First-principles data

When a V_Al^0 center in AlCr2Ti2C3 MAX phase is calculated with DFT (r2SCAN), the change of the net moment by a vacancy is 1.31 μB.

When cubic TaKO3 is calculated with DFT (r2SCAN), the net moment is 0.00 μB per atom.

We ran hybrid DFT (HSE06) on GeIrO4 (Cmmm) (remark: the magnetic order is undecided) and found that its largest atomic moment is 0.48 μB and its magnetisation is 0.00 T.

When copper oxide (CuO) (P-1, triclinic) is calculated with r2SCAN+U+rVV10, the volume is 9.8 Å³ per atom. Measurements on CuO (C2/c) find a volume of 10.13 Å³/atom (diffraction).

We ran DFT (r2SCAN) on a V_O^0 center in Nb2Ga2Sr3BaO12 (P4/nmm, tetragonal) and found that its change of the net moment by a vacancy is 0.00 μB.

We ran r2SCAN+D4 on W6PoSe6S5 (P31m, trigonal) and found that its volume is 20.4 Å³ per atom.

When Ga2V4O9 (P-3c1) is calculated with DFT (r2SCAN) (remark: the magnetic order is undecided), the net moment is 0.00 μB per atom.

We ran r2SCAN+rVV10 on yttrium silicide (Y4Si9) (P1, triclinic) and found that its volume is 20.1 Å³ per atom.

We ran r2SCAN+rVV10 on cubic perovskite PaRbO3 (110) and found that its surface energy is 1.22 J/m².

When lithium magnesium nickel arsenide (Li2MgNiAs2) (I-42d, tetragonal) is calculated with hybrid DFT (HSE06), the theoretical band gap is 1.07 eV.

We ran r2SCAN+rVV10 on TiBa2GeO6 (210) (Pm-3m, cubic) (remark: may be polar) and found that its surface energy is 1.43 J/m².

We ran DFT (r2SCAN) on a neutral O vacancy in Be2(BO3)F (Pbca) (O-rich) and found that its defect formation energy is 7.35 eV.